{"formula": "tetragonal TiNbGe", "sg": "#139", "xc": "GGA-PBEsol", "remark": "without LO-TO splitting", "highest-frequency Γ mode without LO–TO splitting [1/cm]": 310}
{"formula": "TaNbCu3Al3", "sg": "P4mm", "case": "-3% biaxial strain in the (001) plane", "xc": "r²SCAN", "remark": "without LO-TO splitting", "highest-frequency Γ mode without LO–TO splitting [1/cm]": 395}
{"formula": "tetragonal HgF (dimercury difluoride)", "sg": "#139", "case": "external pressure of 4 GPa", "xc": "LDA+SOC", "mean atomic volume [Å³ per atom]": 16, "experiment": "HgF (I4/mmm) at ambient pressure: volume 18.25 Å³/atom (diffraction)"}
{"formula": "tetragonal Rb₂Li₂OBr₂", "sg": "#139", "xc": "GGA-PBEsol", "wavenumber of the lowest-lying optical phonon at the Brillouin zone centre (negative if imaginary) [1/cm]": -173.3, "direction-averaged optical dielectric constant": 3.265, "directionally averaged long-wavelength refractive index": 1.807, "birefringence Δn (ne − no)": 0.071}
{"formula": "trigonal HfSn₃S₃Se₅", "sg": "#156", "case": "+0.5% [112̄0] uniaxial strain", "xc": "r2SCAN+D3(BJ)", "average transverse strain [%]": -0.131}
{"formula": "tetragonal Ag₈Al", "sg": "#139", "case": "biaxial ε∥ = -1.5%, (110) plane", "xc": "GFN1-xTB (tight binding)", "mean atomic volume [Å³ per atom]": 18}
{"formula": "orthorhombic Ga₄AlP₄Sb", "sg": "#44", "xc": "r²SCAN", "ΔEf [eV per atom]": -0.5}
{"formula": "cubic Mg₂SiO₄ (dimagnesium silicate)", "sg": "#227", "xc": "HSE", "calculated minimum direct energy gap [eV]": 6.997, "experiment": "Mg2SiO4 (forsterite, olivine, Pnma): band gap 8.8 eV (approximate)"}